| Formula | Symmetry | System | experiment | Functional | Result |
|---|---|---|---|---|---|
| intermetallic CuNbMo14 | Cmmm | at 6 GPa | - | MACE-MPA-0 (machine-learned potential) | volume 15.4 Å³ per atom |
| CdSbI | P2_1/m | - | - | rVV10 | volume 39.4 Å³ per atom |
| BaPdAgBiSb | Pma2 | at 3 GPa | - | PET-OMat-S (machine-learned potential) | volume 26.0 Å³ per atom |
| Sc2Re2BC2 | P1 | - | - | hybrid DFT (HSE06) | density of states within about 0.4 eV of the Fermi level 0.286 states/eV per atom |
| ordered CuIn0.5Al0.5S1.5Te0.25Se0.25 | P1 | at 2 GPa | - | DFT (PBEsol) | volume 20.2 Å³ per atom |
| GeMo2C2Sn | I-4m2 | - | - | DFT (PBEsol) | calculated band gap 0.00 eV |
| CuBSi4N4 | P-43m | - | - | CAM-B3LYP | calculated band gap 3.29 eV |
| BaBi2Ta2O9 | I4/mmm | - | volume 14.09 Å³/atom (diffraction) | SevenNet-l3i5 (machine-learned potential) | volume 14.2 Å³ per atom |
| intermetallic CoAu2Pd | P4/mmm | - | - | PBEsol+DMFT | calculated band gap 0.00 eV |
| C10H6S2 | P-1 | on the lattice of C10H6Se2 | - | r²SCAN+D3(BJ)-ATM | calculated band gap 2.65 eV |
| HfSi2O6 | C222 | at 5 GPa | - | MACE-MPA-0 (machine-learned potential) | volume 16.3 Å³ per atom |
| NdAlSi2 (neodymium aluminum silicide) | P-3m1 | +2.4% biaxial strain in the (0001) plane, other dimensions held | - | BLYP+U+SOC | magnetic moment 0.76 μB per atom |